Co3(SeO3)3·H2O (P-1): theory against experiment

Volume. Calculations give 12.8 Å³/atom with r2SCAN+U. Measurements give 12.70 Å³/atom (diffraction).